[PBEsol] InAlPSb (R3m), +2% biaxial strain in the (0001) plane: volume = 28.0 Å³/atom
[PBEsol] GaVS₄ (Cmmm), at 2.5 GPa: unit cell dimension a = 7.815 Å, unit-cell parameter b = 8.150 Å, lattice constant c = 3.385 Å, mass density = 3.834 g/cc, mean nearest-neighbour (NN) spacing = 2.310 Å, maximum first-shell Ga–neighbour separation r_max = 2.503 Å
[r2SCAN] marcasite FeS₂: hole eff. mass (directional harmonic avg.) = 0.822 mₑ
[PBE] beta-PbO2 (P42/mnm), +1.6% uniaxial strain along [110]: calculated band gap = 0.00 eV [experiment: unstrained PbO2 (β, P42/mnm): optical gap 1.7 eV]
[LDA] Mg₂CdZn₂O₅ (R3m), +2% uniaxial strain along [11-20]: calculated band gap = 0.63 eV
[PBEsol] NbCoCu (Imma), -1.2% uniaxial strain along [001]: maximum first-shell Cu–neighbour separation r_max = 2.375 Å, average lateral strain = 0.454 %
[GW (G0W0@PBE)] MgScSe₂I (I-4m2): calculated band gap = 3.17 eV
[GW (G0W0@PBE)] ScGaN₂ (P3m1), on the lattice of ScInN2: calculated lowest direct band-gap energy E_dir = 2.156 eV
[PET-OMat-S (machine-learned potential)] fcc Cu, at 8 GPa: volume = 11.2 Å³/atom [experiment: Cu (Fm-3m) at ambient pressure: volume 11.58 Å³/atom (diffraction)]
[rev-vdW-DF2] WMoSeTe₂S (P3m1), +0.5% biaxial strain in the (0001) plane: unit cell dimension a = 3.400 Å, lattice constant c = 13.29 Å, mass density = 8.067 g/cc, mean nearest-neighbour (NN) spacing = 2.577 Å, d_min(Se–first shell) = 2.556 Å, maximum first-shell Se–neighbour separation r_max = 2.556 Å
[SCAN] Ni₃Cu₃Sn₂ (Pm) (remark: doubtful: it includes the strain energy of another functional's geometry): ΔH_f = -0.04 eV per atom
[PET-OMat-S (machine-learned potential)] Sb₃Fe₂AlO₉ (Cmmm): volume = 11.8 Å³/atom
[GFN1-xTB (tight binding)] WMo₂ReSe₈ (Pmm2), +1% biaxial strain in the (010) plane (remark: doubtful: it relaxed to a cell whose proportions differ from the given one's by over 8%): calculated band gap = 0.00 eV
[MEAM (force field)] Mn₂FeCo (Pmmm) (remark: doubtful: it relaxed to a cell whose proportions differ from the given one's by over 8%): compression modulus = 172 GPa
[PBEsol] PbSi₃C₂Ge₂ (Cm): unit cell dimension a = 10.96 Å, unit-cell parameter b = 3.081 Å, lattice constant c = 8.619 Å, mass density = 5.348 g/cc, mean nearest-neighbour (NN) spacing = 2.099 Å, conventional-cell β = 100.5 degrees
[PBEsol] WSi₂ (P4/mmm): electronic density of states near the Fermi level (within about 0.2 eV) = 0.551 states/eV per atom
[LDA] FeTe2 (P63/mmc) (remark: doubtful: it includes the strain energy of another functional's geometry): ΔH_f = -0.01 eV per atom [experiment: FeTe2 (ε, Pnnm): formation enthalpy -17.3 kcal/mol (298 K)]
[PBE] Hf₂Zr₂C₃N (R-3m), -1.2% biaxial strain in the (0001) plane: volume = 12.4 Å³/atom
[HSE06@PBE] PbZnSSe (P3m1), on the lattice of CdZnSSe: calculated lowest direct band-gap energy E_dir = 1.708 eV
[LDA] Sn₃ZnO₄ (R3m): calculated band gap = 1.05 eV
[PBE] VW₃ (Cmmm), -0.5% biaxial strain in the (001) plane: electronic density of states near the Fermi level (within about 0.2 eV) = 0.482 states/eV per atom, strain energy E_s = 1.149 meV/atom, mean in-plane normal stress in the tension-positive convention = -2.532 GPa
[GFN1-xTB (tight binding)] AlB5N6 (Cm), +2.4% biaxial strain in the (001) plane, other dimensions held: calculated band gap = 3.15 eV
[PET-OMAD-S (machine-learned potential)] MgZnSe₂ (P4/mmm): volume = 19.3 Å³/atom
[r2SCAN] Ge3ZrTi2O9 (P4/mmm): average electron effective mass = 0.29 mₑ
[PBE0@PBE] InAl₃P₂As₂ (Pmm2), +3% biaxial strain in the (010) plane, other dimensions held: calculated band gap = 2.50 eV
[PBE] Eu₃FeO (Pm-3m), -2% biaxial strain in the (110) plane: calculated band gap = 0.00 eV
[PBE0] InAlAsBi (R3m), on the lattice of InAlAsSb: calculated lowest direct band-gap energy E_dir = 0.732 eV
[PBEsol] Si₄CSn₃ (Pm), +2% uniaxial strain along [010]: electronic density of states near the Fermi level (within about 0.2 eV) = 0.232 states/eV per atom, strain energy E_s = 2.022 meV/atom, uniaxial tensile stress (negative in compression) = 0.819 GPa
[PET-OMAD-S (machine-learned potential)] MgPbSSe (R3m): Voigt–Reuss–Hill shear modulus = 31.00 GPa, VRH Young's modulus = 79.08 GPa, elastic modulus C11 = 93.09 GPa, elastic modulus C12 = 36.87 GPa, elastic modulus C13 = 42.35 GPa, elastic modulus C33 = 100.0 GPa
[rev-vdW-DF2] ScB₂N₃ (C2/m), on the lattice of AlB2N3 (remark: doubtful: the cells may differ in a second way, such as a distortion that only some of them made, so their differences needn't come from the stated change): average electron effective mass = 0.86 mₑ
[LDA] Mo₂SeTe₃ (P-6m2), P3m1 order with 15% unlike pairs: compression modulus = 47 GPa
[PBE] Cd₂V₂O₇ (C2/m), -1.2% biaxial strain in the (001) plane: hole eff. mass (directional harmonic avg.) = 2.073 mₑ, strain energy E_s = 1.212 meV/atom, mean in-plane normal stress in the tension-positive convention = -1.011 GPa